formula & symmetry & system & experiment & theory & volume [Å³ per atom] \\
\hline
ZnIr$_{2}$Zr & P4/mmm, #123 & - & - & DFT-PBEsol & 15.2 \\
SrSbO3 & R-3 & - & - & SevenNet-l3i5 (machine-learned potential) & 14.8 \\
Bi$_{3}$S$_{3}$O$_{2}$ & I4/mmm, #139 & +1.6% (001) biaxial strain & unstrained Bi3S3O2 (I4/mmm): volume = 20.31 Å³/atom (diffraction) & r2SCAN+D3(BJ) & 20.9 \\
wurtzite CdSe & P63mc & -1% biaxial strain in the (10-10) plane & unstrained CdSe (P63mc): volume = 28.05 Å³/atom (diffraction) & bond-order (force field) & 27.3 \\